Calculated properties

[rev-vdW-DF2] S2SeZn3 (R3m): calculated lowest direct band-gap energy E_dir = 1.442 eV
[LDA] Br3Zn (C2), same cell size and shape as CdBr3: calculated lowest direct band-gap energy E_dir = 2.346 eV
[PBEsol] FeMn3Ni4 (P4/mmm): longitudinal sound velocity v_l (polycrystalline) = 5.607 km s⁻¹, transverse sound velocity v_t of the polycrystalline aggregate = 2.759 km s⁻¹, elastic Debye temperature θ_D = 407.8 K
[r2SCAN] X2-scandium oxyorthosilicate (C2/c), +0.75% biaxial strain parallel to (001): lattice parameter a = 13.81 Å, unit cell dimension b = 6.487 Å, c-axis lattice parameter = 9.921 Å, mass density = 3.467 g/cm^3, ⟨d_NN⟩ = 1.775 Å, d_min(O–first shell) = 1.622 Å; vs expt.: unstrained Sc2SiO5 (monoclinic C2/c): density 3.52 g/cm³ (single crystal)
[PET-OMat-S+D3(BJ) (machine-learned potential)] BeCu2GeS4 (I-4), -1.5% biaxial strain parallel to (001): energy relative to the unstrained structure = 2.827 meV per atom, direction-averaged in-plane stress σ_ip (positive for tension) = -1.817 GPa
[r2SCAN] AlCo2Fe2 (R-3m): volume = 12 Å³ per atom
[PBEsol+DMFT] NaLaNiCuAs2 (P-6m2), -1.6% biaxial strain in the (0001) plane: max. long-lived d moment (PM state) = 0.129 Bohr magnetons, maximum equal-time d-shell moment = 1.007 Bohr magnetons, effective mass enhancement = 1.269
[vdW-DF-C09] Cr4Mo2Nb (R-3m): density of states N(E) averaged over approximately E_F ± 0.2 eV = 0.641 states/eV per atom
[optB88-vdW] As5Ga (Cc), under 6 GPa pressure: volume = 21 Å³ per atom
[r2SCAN] copper germanium telluride (Cc): smallest separation between any copper atom and another atom = 2.549 Å
[HSE06+D3] CClN (I4mm), under 2 GPa pressure: volume = 20 Å³ per atom; vs expt.: CClN (Pmmn) at ambient pressure: volume 21.63 Å³/atom (diffraction)
[r2SCAN] Al5Fe4Ga (P4/mmm), FM ordering (remark: doubtful): volume = 13 Å³ per atom
[AM05] MoRh (Pmma) (remark: doubtful: it includes the strain energy of another functional's geometry): enthalpy of formation = -0.2 eV/atom
[MACE-MPA-0 (machine-learned potential)] CrFe3 (P6_3/mmc): shear modulus (VRH average) = 54.68 GPa, VRH Young's modulus = 137.7 GPa, elastic stiffness c11 = 208.5 GPa, elastic stiffness c12 = 84.18 GPa, elastic stiffness c13 = 12.79 GPa, elastic stiffness c33 = 224.3 GPa
[LAK] FrKNaSb (P-3m1): calculated band-gap energy = 0.6 eV
[r²SCAN+D3(BJ)] Se10Sn3V2 (P-3m1), under 8 GPa pressure: density of states N(E) averaged over approximately E_F ± 0.4 eV = 0.348 states/eV per atom, electron spin polarization in an energy window around E_F = 72.73 %, highest spin magnetic moment among all atomic sites = 1.529 Bohr magnetons